First-principles data

When La$_{3}$Mo$_{14}$O$_{30}$ in P-1, No. 2 is calculated with r2SCAN, the average volume per atom is 11.2 Å³ per atom.
We ran r2SCAN on ScRhAl$_{5}$(101) surface in P4/mmm, No. 123 and found that its surface energy σ is 1.63 J m-2.
When Na$_{2}$Y(CO$_{3}$)F$_{3}$ in Pbca, No. 61 is calculated with r2SCAN+rVV10, the bulk modulus B is 68 GPa.
We ran HSE06 on perovskite terbium scandate (remark: 4f levels left out) and found that its calculated band-gap energy is 6.34 eV. When TbScO3 (Pnma) is measured, the optical gap is 5.61 eV (extrapolated as a direct edge, at an unstated temperature, by spectroscopic ellipsometry, on a film).